First-principles data

DFT-r2SCAN run on rhombohedral NaLi2SbBr6 in R-3, no. 148 finished: min. optical phonon freq. at Γ (imag. as negative) = 51.46 cm⁻¹, mean high-frequency relative permittivity = 3.663, isotropically averaged refractive index n(λ → ∞) = 1.914, ne − no = -0.190
PET-MAD-S 1.6 (machine-learned potential) run on orthorhombic SnGe5 in Imm2, no. 44, +1.5% (010) biaxial strain finished: min. optical phonon freq. at Γ (imag. as negative) = 66.17 cm⁻¹
DFT-PBEsol run on rhombohedral Ba2BiNbO6 in R-3, no. 148, -1% (0001) biaxial strain finished: min. optical phonon freq. at Γ (imag. as negative) = -46.04 cm⁻¹, mean high-frequency relative permittivity = 6.040, isotropically averaged refractive index n(λ → ∞) = 2.458, ne − no = -0.015
DFT-PBEsol run on Ba4FeCuO6 in C2/m finished: min. optical phonon freq. at Γ (imag. as negative) = 68.67 cm⁻¹
DFT-r2SCAN run on monoclinic In2SnBi2 in C2/m, no. 12 finished: min. optical phonon freq. at Γ (imag. as negative) = 13.97 cm⁻¹
PET-MAD-S 1.6 (machine-learned potential) run on trigonal ordered InP0.75As0.25 in P3m1, no. 156, +1.6% uniaxial deformation along [0001] finished: min. optical phonon freq. at Γ (imag. as negative) = 42.23 cm⁻¹
PET-OMAD-S (machine-learned potential) run on trigonal MgCdZn4S6 in P3m1, no. 156 finished: min. optical phonon freq. at Γ (imag. as negative) = 31.35 cm⁻¹, mean κ_lat (T = 300 K) = 10.14 W m-1 K-1, lattice contribution to the thermal conductivity normal to the c axis at 300 K = 11.62 W m-1 K-1, c-axis lattice thermal conductivity at 300 K = 7.193 W m-1 K-1, average lattice thermal conductivity of the isotopically pure crystal at 300 K = 10.64 W m-1 K-1
DFT-PBEsol run on tetragonal TaPd in P4/nmm, no. 129, -1.5% (001) biaxial strain finished: min. optical phonon freq. at Γ (imag. as negative) = 135.2 cm⁻¹
DFT-PBEsol run on rhombohedral Ga2CO in R-3m, no. 166 finished: min. optical phonon freq. at Γ (imag. as negative) = 62.74 cm⁻¹
DFT (LDA) run on trigonal NaScTe2 in P-3m1, no. 164 finished: min. optical phonon freq. at Γ (imag. as negative) = 97.11 cm⁻¹
HISS run on rhombohedral Sc2YAl2N5 in R3m, no. 160 finished: min. optical phonon freq. at Γ (imag. as negative) = 119.3 cm⁻¹
DFT-r2SCAN run on rhombohedral In4NAs2Bi in R3m, no. 160, constrained to the In4NAs2Sb lattice finished: min. optical phonon freq. at Γ (imag. as negative) = 20.24 cm⁻¹
DFT-r2SCAN run on YbHgSn in P63mc, +1% biaxial strain in the (0001) plane finished: min. optical phonon freq. at Γ (imag. as negative) = 50.27 cm⁻¹
PET-OMat-S+D3(BJ) (machine-learned potential) run on Cd3ZnSTe3 in R3m, +3% biaxial strain in the (11-20) plane, other dimensions held finished: min. optical phonon freq. at Γ (imag. as negative) = 24.17 cm⁻¹
DFT-r2SCAN run on trigonal Mn2Ga2Ge in P-3m1, no. 164 finished: min. optical phonon freq. at Γ (imag. as negative) = 74.34 cm⁻¹
DFT-PBEsol run on V4FeNi in P4/mmm finished: min. optical phonon freq. at Γ (imag. as negative) = 121.7 cm⁻¹
DFT-PBEsol run on orthorhombic ordered Ga0.6Al0.4P0.6As0.4 in Imm2, no. 44, constrained to the In3Al2P3As2 lattice finished: min. optical phonon freq. at Γ (imag. as negative) = 63.68 cm⁻¹
DFT-PBEsol run on trigonal GaB2P3 in P3m1, no. 156, under 8 GPa pressure finished: min. optical phonon freq. at Γ (imag. as negative) = 95.44 cm⁻¹
DFT-r2SCAN run on monoclinic ordered In0.5Al0.25Ga0.25P0.75As0.25 in Cm, no. 8, +1% (010) biaxial strain finished: min. optical phonon freq. at Γ (imag. as negative) = 68.79 cm⁻¹
rev-vdW-DF2 run on beta-gallium selenide, under 0.5 GPa pressure finished: min. optical phonon freq. at Γ (imag. as negative) = 21.83 cm⁻¹, mean κ_lat (T = 300 K) = 14.09 W m-1 K-1, lattice contribution to the thermal conductivity normal to the c axis at 300 K = 19.94 W m-1 K-1, c-axis lattice thermal conductivity at 300 K = 2.385 W m-1 K-1, average lattice thermal conductivity of the isotopically pure crystal at 300 K = 14.73 W m-1 K-1; vs observed: GaSe (P-6m2) at ambient pressure: thermal conductivity 16.2 W/(m K) (single crystal, in the basal plane, 300 K, read from curves of Guseinov & Rasulov 1966), thermal conductivity 2 W/(m K) (single crystal, along c, 300 K, read from curves of Guseinov & Rasulov 1966)
DFT-PBEsol run on glaserite-type K3LuV2O8 finished: min. optical phonon freq. at Γ (imag. as negative) = 24.31 cm⁻¹, mean high-frequency relative permittivity = 3.456, isotropically averaged refractive index n(λ → ∞) = 1.859, ne − no = -0.026
SevenNet-l3i5 (machine-learned potential) run on orthorhombic TiMoGe2Si2 in Amm2, no. 38 finished: min. optical phonon freq. at Γ (imag. as negative) = 77.73 cm⁻¹
HISS run on TiNi in P4/nmm finished: min. optical phonon freq. at Γ (imag. as negative) = 150.9 cm⁻¹
PET-OMat-S (machine-learned potential) run on Ni3AgN in Pm-3m, -3% biaxial strain in the (001) plane finished: min. optical phonon freq. at Γ (imag. as negative) = 119.8 cm⁻¹
DFT-PBEsol run on tetragonal W2MoAl in P42/mmc, no. 131 finished: min. optical phonon freq. at Γ (imag. as negative) = 125.7 cm⁻¹, phonon-limited in-plane resistivity ρab at 300 K = 22.39 μΩ cm, phonon-induced electrical resistivity in the c direction at 300 K = 17.61 μΩ cm, EPC constant λ = 0.357, electron mean free path (EMFP) at 300 K = 6.825 nm
DFT-PBEsol run on trigonal PdNiAgIn2 in P3m1, no. 156 finished: min. optical phonon freq. at Γ (imag. as negative) = 85.47 cm⁻¹, phonon-limited in-plane resistivity ρab at 300 K = 8.911 μΩ cm, phonon-induced electrical resistivity in the c direction at 300 K = 15.87 μΩ cm, EPC constant λ = 0.371, electron mean free path (EMFP) at 300 K = 9.833 nm
DFT-HSE06 run on trigonal SrInO6I in P312, no. 149 finished: min. optical phonon freq. at Γ (imag. as negative) = 106.8 cm⁻¹
DFT-PBEsol run on Y2Ni2Sn in Immm finished: min. optical phonon freq. at Γ (imag. as negative) = 105.2 cm⁻¹
DFT-r2SCAN run on tetragonal ordered ZnS0.5Te0.5 in I-42d, no. 122 finished: min. optical phonon freq. at Γ (imag. as negative) = 70.09 cm⁻¹
DFT-PBEsol run on monoclinic ordered In0.75Ga0.25P0.5Sb0.5 in C2, no. 5, +3% biaxial strain parallel to (100), zero out-of-plane strain finished: min. optical phonon freq. at Γ (imag. as negative) = 53.35 cm⁻¹
DFT-r2SCAN run on rhombohedral CaY2TiO6 in R3, no. 146, constrained to the CaIn2TiO6 lattice finished: min. optical phonon freq. at Γ (imag. as negative) = 163.4 cm⁻¹, mean high-frequency relative permittivity = 4.240, isotropically averaged refractive index n(λ → ∞) = 2.059, ne − no = -0.048
DFT (LDA) run on hexagonal diamond silicon in P63/mmc, no. 194, -1.5% (0001) biaxial strain finished: min. optical phonon freq. at Γ (imag. as negative) = 94.49 cm⁻¹